{"formula": "tetragonal V5W4", "sg": "I4/mmm", "xc": "DFT (r2SCAN)", "lattice constant a [Å]": 9.182, "lattice constant c [Å]": 9.217}
{"formula": "tetragonal ordered Cd0.5Zn0.5GeAs2", "sg": "I-4", "case": "point defect Ga_{Ge} (site 2 of 2), 1 in 8", "xc": "MACE-MPA-0 (machine-learned potential)", "substitution energy [eV]": -0.49}
{"formula": "LaCoGeN", "sg": "P4/nmm", "xc": "OFR2", "density of states within about 0.4 eV of the Fermi level [states/eV per atom]": 0.470}
{"formula": "trigonal TaAlN2(11-20) slab", "sg": "P3m1", "case": "4.7 Å film", "xc": "HSEsol", "remark": "doubtful", "computed band gap [eV]": 0.57}
{"formula": "La2Pd3InSn4", "sg": "P-4m2", "xc": "AM05", "density of states within about 0.4 eV of the Fermi level [states/eV per atom]": 0.407}
{"formula": "tetragonal Mn2Hg5(100) slab", "sg": "P4/mbm", "case": "9.7 Å film", "xc": "hybrid DFT (HSE06)", "remark": "doubtful: it includes the strain energy of another functional's geometry", "surface energy [J/m²]": 0.50}
{"formula": "tetragonal ordered LaIn0.5Ga0.5", "sg": "P4/mmm", "case": "point defect Cu_{Ga}, 1 in 8", "xc": "DFT (r2SCAN)", "substitution energy [eV]": 1.08}
{"formula": "cubic ordered Sr0.75Ca0.25O", "sg": "Pm-3m", "case": "point defect He_{i}^0, 32-atom cell", "xc": "DD-r²SCANH", "computed widest gap near the Fermi level [eV]": 6.250, "computed gap between filled and empty levels [eV]": 6.250}
{"formula": "monoclinic La3NOS2(110) slab", "sg": "C2/m", "case": "7.8 Å film", "xc": "DFT (r2SCAN)", "electron affinity [eV]": 1.54}
{"formula": "orthorhombic YbNi2As2", "sg": "Fmmm", "xc": "HISS", "computed band gap [eV]": 0.00}
{"formula": "tetragonal La9Ga4(001) slab", "sg": "I4/m", "case": "7.6 Å film", "xc": "optB88-vdW", "density of states within about 0.2 eV of the Fermi level [states/eV per atom]": 1.321}
{"formula": "rhombohedral Zr3N2", "sg": "R3m", "xc": "DFT (PBEsol)", "density of states within about 0.2 eV of the Fermi level [states/eV per atom]": 0.720}
{"formula": "monoclinic Hf2Mo4CN5", "sg": "C2", "case": "point defect Mo_{Hf}^0, 36-atom cell", "xc": "DFT (PBEsol)", "density of states within about 0.4 eV of the Fermi level [states/eV per atom]": 0.356}
{"formula": "tetragonal DyAgSb2", "sg": "P4/nmm", "xc": "PBEsol+SOC", "net moment [μB per atom]": 1.15, "experiment": "saturation moment per atom 2.525 μB (in a saturating field, in the basal plane, 2 K, magnetisation)"}
{"formula": "monoclinic YNiZn3", "sg": "P21/m", "xc": "DFT (r2SCAN)", "density of states within about 0.2 eV of the Fermi level [states/eV per atom]": 0.596, "shear modulus (Hill average) [GPa]": 28.93, "Young's modulus (Hill average) [GPa]": 78.30, "Poisson's ratio (Hill average)": 0.353, "longitudinal speed of sound in a polycrystal [km/s]": 4.318, "transverse speed of sound in a polycrystal [km/s]": 2.058}
{"formula": "orthorhombic NbAu2", "sg": "Cmmm", "xc": "BEEF-vdW", "density of states within about 0.4 eV of the Fermi level [states/eV per atom]": 0.417}
{"formula": "Mo4WAl", "sg": "C2/m", "xc": "EAM (force field)", "bulk modulus [GPa]": 212}
{"formula": "tetragonal Hf3Fe2In(110) slab", "sg": "P4/mmm", "case": "12.9 Å film", "xc": "DFT (r2SCAN)", "mean distance to the nearest neighbour [Å]": 2.679, "distance between the film's outermost nuclei [Å]": 11.12, "shortest distance between two atoms [Å]": 2.470}
{"formula": "trigonal ScGaAl2O6(10-10) slab", "sg": "P-3m1", "case": "5.4 Å film", "xc": "hybrid DFT (HSE06)", "ionization potential [eV]": 7.44}
{"formula": "orthorhombic Sn2SbSe4", "sg": "Fdd2", "xc": "SevenNet-0 (machine-learned potential)", "energy of formation [eV per atom]": -0.34}
{"formula": "rhombohedral IrRh2Ni2Al5", "sg": "R3m", "xc": "MACE-MPA-0 (machine-learned potential)", "energy of formation [eV per atom]": -0.88}
{"formula": "orthorhombic ordered TaSi0.5Ge1.5", "sg": "Amm2", "xc": "DFT (r2SCAN)", "energy of formation [eV per atom]": -0.19}
{"formula": "tetragonal BaAl2Sn2", "sg": "P4/nmm", "case": "point defect Al_{Sn}^0 (4-fold site), 30-atom cell, from the pure elements", "xc": "DFT (PBEsol)", "defect formation energy [eV]": 0.48}
{"formula": "tetragonal Au15AgIn4", "sg": "P4/mmm", "case": "point defect Al_{In} (site 2 of 2), 1 in 8", "xc": "DFT (r2SCAN)", "density of states within about 0.4 eV of the Fermi level [states/eV per atom]": 0.309}
{"formula": "orthorhombic Zr2Zn3", "sg": "Fdd2", "xc": "DFT (PBEsol)", "lowest optical phonon at the zone centre (negative if imaginary) [cm⁻¹]": 68.78}
{"formula": "tetragonal MnFe3Al4", "sg": "P4/mmm", "case": "point defect Ni_{Fe} (site 2 of 2), 1 in 12", "xc": "BEEF-vdW", "density of states within about 0.4 eV of the Fermi level [states/eV per atom]": 0.850, "spin polarisation near the Fermi level [%]": -38.36, "net spin moment of the cell [μB]": 15.03, "largest spin moment on one atom [μB]": 2.709}
{"formula": "Bi3GaO6", "sg": "P21/c", "case": "(001) surface, 8.1 Å film", "xc": "SevenNet-l3i5 (machine-learned potential)", "surface energy [J/m²]": 0.29}
{"formula": "orthorhombic V4MoCr3", "sg": "Pmmm", "case": "point defect Mn_{Cr} (14-fold site), 1 in 12", "xc": "vdW-DF2", "density of states within about 0.4 eV of the Fermi level [states/eV per atom]": 0.924}
{"formula": "cubic SrGeF6(110) slab", "sg": "Fm-3m", "case": "11.9 Å film", "xc": "DFT (r2SCAN)", "surface energy [J/m²]": 0.57}
{"formula": "triclinic NbSeO5", "sg": "P1", "case": "point defect Bi_{Nb} (6-fold site), 1 in 4", "xc": "PET-OMAD-S (machine-learned potential)", "substitution energy [eV]": 6.83}
{"formula": "CaPt7Bi2P2", "sg": "I4/mmm", "case": "Co substituting for Pt (12-fold site), 1 in 14", "xc": "HSEsol", "density of states within about 0.4 eV of the Fermi level [states/eV per atom]": 0.295, "spin polarisation near the Fermi level [%]": -2.75, "net spin moment of the cell [μB]": 1.919, "largest spin moment on one atom [μB]": 1.921}
{"formula": "orthorhombic Sc2SiGeO7", "sg": "Imma", "xc": "DFT (r2SCAN)", "remark": "doubtful: the cell and its end members may not have kept one structure", "energy of mixing from Sc2Si2O7 and Sc2Ge2O7 in the Fd-3m structure [meV/atom]": 2.129}